r²SCAN+rVV10 gives C<sub>20</sub>H<sub>15</sub>ClN<sub>2</sub>O (P-1, triclinic) a volume of 9.7 Å³ per atom.

DFT (r2SCAN) predicts that Al<sub>3</sub>PtLa (I4mm, tetragonal) has a volume of 20.4 Å³ per atom.

r²SCAN+U gives Tl<sub>2</sub>Cu<sub>3</sub>Se<sub>4</sub>O<sub>12</sub> (P-1, triclinic) a volume of 15.5 Å³ per atom.

r²SCAN+U predicts that U<sub>2</sub>ZnBa<sub>3</sub>O<sub>9</sub> (P-3m1, trigonal) has a volume of 15.7 Å³ per atom.

DFT (r2SCAN) predicts that LuTaO4 (P21/c) has a volume of 12.1 Å³ per atom. In experiments on LuTaO4 (P2/c), the volume is 11.92 Å³/atom (diffraction).

DFT (r2SCAN) predicts that PdCuF<sub>5</sub> (Immm, orthorhombic) has a volume of 13.1 Å³ per atom.

DFT (r2SCAN) gives Pt<sub>5</sub>TaTi<sub>2</sub> (Ibam, orthorhombic) a volume of 15.7 Å³ per atom.

DFT (r2SCAN) gives Ni21Al2B6 (Fm-3m) a volume of 9.6 Å³ per atom.

DFT (r2SCAN) predicts that ordered Ta<sub>0.8</sub>Nb<sub>0.2</sub>Mo (P4/mmm, tetragonal) has a volume of 16.6 Å³ per atom.

DFT (r2SCAN) predicts that Au<sub>3</sub>ScY<sub>2</sub> (P4/mmm, tetragonal) has a volume of 21.8 Å³ per atom.

r²SCAN+rVV10 gives TmSc2In3Te6 (C2/m) a volume of 30.8 Å³ per atom.

DFT (r2SCAN) predicts that MoTa<sub>2</sub>Hf (Immm, orthorhombic) has a volume of 18.3 Å³ per atom.

r²SCAN+rVV10 gives Ba4Sb2SiS11 (Cmc21) a volume of 26.1 Å³ per atom.

DFT (r2SCAN) predicts that CeV2O6(IO3) (Pbcm) has a volume of 14.2 Å³ per atom. In the lab, it shows a volume of 14.28 Å³/atom (100 K, diffraction).

DFT (r2SCAN) gives USc<sub>2</sub>Ba<sub>3</sub>O<sub>9</sub> (P-3m1, trigonal) a volume of 14.9 Å³ per atom.

DFT (r2SCAN) predicts that TcCs<sub>2</sub>OF<sub>5</sub> (I4mm, tetragonal) has a volume of 20.9 Å³ per atom.

r²SCAN+rVV10 gives GaFe<sub>2</sub>AgTe<sub>4</sub> (I-42m, tetragonal) a volume of 28.7 Å³ per atom.

r²SCAN+rVV10 gives PaIn<sub>2</sub>BaBr<sub>8</sub> (P2/m, monoclinic) a volume of 36.7 Å³ per atom.

r²SCAN+rVV10 predicts that ordered Rb<sub>2.5</sub>Na<sub>0.5</sub>Bi (P6<sub>3</sub>/mmc, hexagonal) has a volume of 49.9 Å³ per atom.

DFT (r2SCAN) predicts that Pd<sub>6</sub>VSc (P4/mmm, tetragonal) has a volume of 15.1 Å³ per atom.

DFT (r2SCAN) predicts that RuCaO<sub>4</sub>F (C2/m, monoclinic) has a volume of 16.7 Å³ per atom.

DFT (r2SCAN) predicts that Sn<sub>6</sub>RhBa<sub>2</sub> (P-3m1, trigonal) has a volume of 28.4 Å³ per atom.

DFT (r2SCAN) predicts that Pd<sub>14</sub>ScY (P4/mmm, tetragonal) has a volume of 15.7 Å³ per atom.

DFT (r2SCAN) predicts that Pt<sub>6</sub>NiV<sub>2</sub> (Fmmm, orthorhombic) has a volume of 14.3 Å³ per atom.